DFT results

crystal & space group & system & observed & theory & result \\
\hline
FeMoO4 & Cmmm & - & - & r2SCAN+U & shear modulus 106 GPa; Young's modulus 274 GPa \\
CuIn3O6 & Ia-3 & - & - & DFT (r2SCAN) & volume 12 Å³/atom \\
CuMn2O4 & Imma & - & - & r2SCAN+U & largest atomic moment 3.46 μB; size of the spin polarisation at Fermi level 100 %; lead of parallel spins over the best other order 8 meV per magnetic atom \\
CaMn3Au2 & P6/mmm & - & - & DFT (r2SCAN) & volume 20 Å³/atom \\
PdOsS3 & P6_3/mmc & - & - & r2SCAN+rVV10 & volume 18 Å³/atom \\
BaSe2S & Cmm2 & (001) facet & - & r2SCAN+rVV10 & surface energy 0.6 J/m2 \\
SrCrSi & P4/nmm & - & - & DFT (r2SCAN) & energy of formation -0.3 eV/atom \\
Zr3O5(O2) & P2_1/c & - & - & r2SCAN+rVV10 & energy of formation -3.3 eV/atom \\
HgNi3O4 & R-3m & - & - & G0W0 from HSE06 & least direct gap within one spin by G0W0 from HSE06 1.50 eV; splitting of the conduction edge between the spins by G0W0 from HSE06 0.00 eV; band gap by G0W0 from HSE06 1.49 eV; splitting of the valence edge between the spins by G0W0 from HSE06 0.00 eV \\
PdS2O7 & I4/m & - & - & vdW-DF-cx & energy of formation -1.0 eV/atom \\
BaYAgTe3 & Cmcm & - & volume = 31.42 Å³/atom (diffraction) & r2SCAN+rVV10 & volume 32 Å³/atom \\
Mn3CH & C2 & - & - & DFT (r2SCAN) & energy of formation 0.0 eV/atom \\
CuZnO2 & Pnnm & - & - & r2SCAN+U & largest atomic moment 0.65 μB; magnetisation 0.00 T; lead of parallel spins over the best other order -10 meV per magnetic atom \\
Nb5Fe3 & R-3m & - & - & DFT (r2SCAN) & density 8.35 g/cm³; cohesive energy 5.61 eV/atom; states at Fermi level 0.922 per eV per atom \\
MnFeO2(OH) & Cmc2_1 & - & - & r2SCAN+U+rVV10 & volume 10 Å³/atom \\
AlSbO4 & Cmmm & - & - & diffusion Monte Carlo on cohesion (with LDA's fixed nodes) & cohesive energy by diffusion Monte Carlo 5.29 eV per atom \\